r²SCAN run on CuBa2O3 [Immm], under biaxial strain of -1.6% in the (001) plane finished: V/N = 16.7 Å³/atom
r²SCAN run on BiCoTa3 [P2_1/m] finished: V/N = 18.5 Å³/atom
r²SCAN run on AlIn4N3As2 [Cm], ε_[010] = +1%, uniaxial finished: V/N = 18.6 Å³/atom
r²SCAN run on cubic Hf3N4 [I-43d], -3% biaxial strain in the (110) plane finished: V/N = 10.5 Å³/atom [experimental value: unstrained Hf3N4 (I-43d): volume 10.75 Å³/atom (diffraction)]